Within PBE, Mg2ScSbO2 [I4/mmm] (at 4 GPa) is found to have a volume of 14.7 Å³ per atom.
PbZnSe2 [R-3m, #166] was studied in PBEsol, where its energy of formation equals -0.44 eV per atom.
Within GFN1-xTB (tight binding), InP (indium(III) phosphide) (+1% biaxial strain in the (001) plane) is found to have a volume of 26.9 Å³ per atom. In the lab, unstrained InP (F-43m) shows a volume of 25.27 Å³/atom (diffraction).
SiGe [P3m1, #156] was studied in PW91, where its computed band gap equals 0.48 eV. As measured, Si0.5Ge0.5 (alloy, amorphous) has an optical gap of 1.45 eV (film, hydrogenated a-Si,Ge:H, about 50 at.% Ge, glow discharge, Tauc plot).
Within MACE-MPA-0+D3(BJ) (machine-learned potential), MnZn4S5 [P3m1, #156] (-2.4% biaxial strain in the (11-20) plane) is found to have an energy relative to the unstrained cell of 7.703 meV/atom and a mean in-plane stress, positive in tension of -2.516 GPa.
Within r2SCAN+rVV10, CsLiCoF4 [P4/mmm, #123] (at 1.5 GPa) is found to have a net moment of 0.00 μB per atom.
SrRuS3 [Pm-3m, #221] was studied in LDA, where its net moment equals 0.41 μB per atom.
HfTiN2 [P-6m2, #187] (+2% uniaxial strain along [1-100]) was studied in PBEsol, where its density of states within about 0.2 eV of the Fermi level equals 0.261 states/eV per atom, its energy relative to the unstrained cell equals 5.790 meV/atom and its uniaxial stress, positive in tension equals 9.286 GPa.
W2MoO9 [P4/mmm, #123] was studied in RPBE, where its density of states within about 0.4 eV of the Fermi level equals 0.093 states/eV per atom.
Within r2SCAN, VZr2TaSi4 [Pmmm, #47] (remark: doubtful: it includes the strain energy of another functional's geometry) is found to have an energy of formation of -0.34 eV per atom.
Within r2SCAN, L12 Au3Cu is found to have a bulk modulus of 156 GPa.
Within LDA, alpha-rhombohedral boron (-2.4% biaxial strain in the (10-10) plane, other dimensions held) is found to have a mean electron mass of 2.61 electron masses. Measurements on unstrained B (β-rhombohedral, R-3m) find an electron mass of 4.5 m_e.
Within PBE, Li2CO3 (lithium carbonate) [C2/m, #12] is found to have a mean distance from the Li site to its first shell of neighbours of 2.229 Å.
GaN (gallium(III) nitride) (at 16 GPa) was studied in GW (G0W0 from PBEsol), where its computed smallest direct gap equals 3.735 eV. In experiments on GaN (P63mc) at ambient pressure, the band gap is 3.39 eV (bulk).
27R-silicon carbide was studied in r2SCAN+D4 (remark: doubtful: it includes the strain energy of another functional's geometry), where its energy of formation equals -0.38 eV per atom. When SiC (phase not stated) is measured, the formation enthalpy is -67 kJ/mol (298 K).
OsPt2Ni [P4/mmm] was studied in PET-OMat-S (machine-learned potential), where its bulk modulus equals 261 GPa.